DFT results

According to DFT (PBE), Sc2InAlN4 (space group C2/m) has a reciprocal of the direction-averaged inverse hole effective mass of 0.661 m₀, a VRH shear modulus G of 119.5 GPa and an isotropic Young's modulus in the Voigt–Reuss–Hill (VRH) scheme of 298.4 GPa.
According to HSE06@PBE, neutral antisite bromine on the chlorine sublattice (site 2 of 2) in orthorhombic Br2Cl3Cs5 (space group No. 65) (calculated in a cell of 30 atoms) has a calculated widest band gap in the vicinity of the Fermi level of 6.033 eV and a calculated occupied-unoccupied gap of 6.033 eV.
At the DFT-LDA level, tetragonal PSnSr(100) (space group No. 129) (film thickness 8.6 Å) shows an E_vac − E_F of 3.20 eV.
According to PW91, triclinic SeTe2 (space group No. 1) (remark: doubtful: it includes the strain energy of another functional's geometry) has a mixing enthalpy (reference states: Te and Se, both in space group P3121) of -15.43 meV per atom.
At the DFT (PBEsol) level, AgBF4 (space group Cmcm) shows a calculated E_gap of 3.03 eV.
According to rev-vdW-DF2, a neutral tellurium-site vacancy in trigonal NbSe3TeW (space group No. 156) (calculated in a cell of 24 atoms) has an average outward displacement of the defect's nearest neighbors of -0.119 Å and a max. displacement of host atoms of 0.152 Å.
At the hybrid DFT (HSE06) level, trigonal C2FSc3(11-20) (space group No. 164) (film thickness 8.3 Å) shows a calculated lowest direct band-gap energy E_dir of 1.173 eV.
According to MACE-MPA-0 (machine-learned potential), tetragonal Au2O4Sr (space group No. 88) has a mean atomic volume of 14.7 Å³/atom. As measured, it has a volume of 13.88 Å³/atom (diffraction).